When Heusler TiRu2Al (Fm-3m) is calculated with DFT-LDA, the volume is 13.4 Å³ per atom.
We ran PET-OMAD-S (machine-learned potential) on PdAu3Ga6 (P3m1) (at 12 GPa) and found that its volume is 16.4 Å³ per atom.
We ran r2SCAN meta-GGA on CaCu2Te2 (P-3m1) and found that its volume is 23.8 Å³ per atom.
We ran PET-OMat-S (machine-learned potential) on ScRhNiSn (F-43m) and found that its volume is 16.2 Å³ per atom.
When Cs3SO4H (P-43m) (-1% uniaxial strain along [111]) is calculated with PET-OMat-S (machine-learned potential), the volume is 24.6 Å³ per atom.
We ran DFT (PBEsol) on HfNb5MoN7 (I4mm) and found that its volume is 10.6 Å³ per atom.
We ran r2SCAN+rVV10 on LaNiO6Cl (P312) (remark: not the ground state) and found that its volume is 11.8 Å³ per atom.
We ran MACE-MPA-0 (machine-learned potential) on Zn3InAlSe6 (R3) (+1.5% biaxial strain parallel to (0001)) and found that its volume is 26.3 Å³ per atom.
In experiments on AuIn2 (Fm-3m), the volume is 22.91 Å³/atom (diffraction). We ran PET-MAD-S 1.6 (machine-learned potential) on AuIn2 (Pnma) and found that its volume is 22.5 Å³ per atom.
We ran DFT-LDA on AgCdAsS4 (I-4) and found that its volume is 23.1 Å³ per atom.
When KO3Cl (P21/m) is measured, the volume is 17.05 Å³/atom (diffraction). When monoclinic KO3Cl (P21/m) is calculated with vdW-DF2, the volume is 17.6 Å³ per atom.
We ran DFT (PBEsol) on ordered Sn0.2Si0.8 (I41/amd) and found that its volume is 22.6 Å³ per atom.
We ran DFT (PBEsol) on Sr4AgCu3 (Pmm2) (uniaxial strain ∥ [100]: +0.5%) and found that its volume is 27.9 Å³ per atom.
When Zr7Mn2 (C2/m) is calculated with PET-OMat-S (machine-learned potential), the volume is 20.1 Å³ per atom.
We ran DFT (PBEsol) on Sr3Au2Zn2As4 (P-3m1) and found that its volume is 23.5 Å³ per atom.
We ran mBEEF on MoCr5 (Cmmm) and found that its volume is 11.8 Å³ per atom.